Calculated properties

orthorhombic HfZr2MoN4 [Pmmm, orthorhombic] by PBEsol -> lowest optical phonon at the zone centre (negative if imaginary) -110.4 cm⁻¹
Ag3Cu [I4/mmm] by PET-OMat-S (machine-learned potential) -> lowest optical phonon at the zone centre (negative if imaginary) 97.03 cm⁻¹
monoclinic Co2SbAsS2 [P2_1, monoclinic], +3% strain along [001], no Poisson relaxation by HSE06 -> lowest optical phonon at the zone centre (negative if imaginary) 129.7 cm⁻¹
hexagonal Y3RhAl3Sn2 [P-62m, hexagonal] by MACE-MPA-0 (machine-learned potential) -> lowest optical phonon at the zone centre (negative if imaginary) 96.35 cm⁻¹
W3Te4 [P63/m], on the lattice of Nb3Te4 by PBEsol -> lowest optical phonon at the zone centre (negative if imaginary) 45.81 cm⁻¹
ScLiS2 [R-3m] by PBEsol -> lowest optical phonon at the zone centre (negative if imaginary) -141.8 cm⁻¹, mean electronic relative permittivity 5.518, long-wavelength refractive index (mean over directions) 2.349, birefringence (extraordinary less ordinary index) -0.554
trigonal BaCo2F6 [P-31m, trigonal], +1.6% [11-20] uniaxial strain by HSE06 -> lowest optical phonon at the zone centre (negative if imaginary) 82.33 cm⁻¹
cubic ZnYScAl [F-43m, cubic] by PBEsol -> lowest optical phonon at the zone centre (negative if imaginary) 136.7 cm⁻¹, electron-phonon coupling constant λ 0.235, electrons' mean free path at 300 K 6.170 nm
tetragonal Ga2MoWO8F2 [P-4m2, tetragonal], +1.6% strain along [100], no Poisson relaxation by HSE06 -> lowest optical phonon at the zone centre (negative if imaginary) 42.79 cm⁻¹
Ba3Ca2Bi2O2 [P-4m2], on the lattice of Sr3Ca2Bi2O2 by r2SCAN -> lowest optical phonon at the zone centre (negative if imaginary) -143.2 cm⁻¹
tetragonal AuGaTe2 [I-42d, tetragonal], +3.6% [110] uniaxial strain by PBEsol -> lowest optical phonon at the zone centre (negative if imaginary) 21.22 cm⁻¹
akimotoite (MgSiO3), +1.5% [1-100] uniaxial strain by PBEsol -> lowest optical phonon at the zone centre (negative if imaginary) 276.3 cm⁻¹, mean electronic relative permittivity 3.216, long-wavelength refractive index (mean over directions) 1.793 [expt.: unstrained MgSiO3 (Pbca): electronic permittivity = 2.76 (along a, 60 K, polarised infrared reflectance); unstrained MgSiO3 (clinoenstatite): refractive index = 1.66 (at 589 nm, single listed index)]